Within HSE06, SrTi2O5 (Pmmn) is found to have a calculated energy gap of 4.94 eV.
Ag$_2$Rb$_4$H$_3$I$_4$F$_5$ (P1) was studied in r²SCAN+rVV10, where its calculated energy gap equals 3.11 eV.
Zr$_5$Sc$_2$O$_{13}$ (R3) was studied in DD-r²SCANH with spin-orbit coupling, where its calculated energy gap equals 6.15 eV.
As measured, CdLi2GeS4 (Pmn21) has a band gap of 3.1 eV (powder, diffuse reflectance). Within HSE06, wurtz-stannite CdLi$_2$GeS$_4$ is found to have a calculated energy gap of 3.51 eV.